Simulation summary

Sc3SeS [P2/m] | r²SCAN | volume: 21 Å³ per atom
tetragonal lithia [P4<sub>2</sub>/mnm] | rigid-ion Morse (force field) | volume: 10 Å³ per atom [measured: Li2O (Fm-3m): volume 8.22 Å³/atom (diffraction)]
trigonal GaIn<sub>2</sub>N<sub>6</sub>Sc<sub>3</sub> [P3m1] | PET-MAD-S 1.6 (machine-learned potential) | volume: 14 Å³ per atom
triclinic BiBr<sub>5</sub>IInK<sub>2</sub> [P1] | PBEsol | volume: 39 Å³ per atom
monoclinic C<sub>2</sub>TiV<sub>2</sub> [C2/m] | PET-OMat-S (machine-learned potential) | volume: 11 Å³ per atom
tetragonal Ge<sub>2</sub>S<sub>8</sub>SiSn [P-4] | HSE06 | volume: 25 Å³ per atom
orthorhombic CuIr<sub>2</sub>Ta [Immm] | HSE06 | volume: 14 Å³ per atom
rhombohedral GdS<sub>2</sub>Tl [R-3m] | r²SCAN | volume: 27 Å³ per atom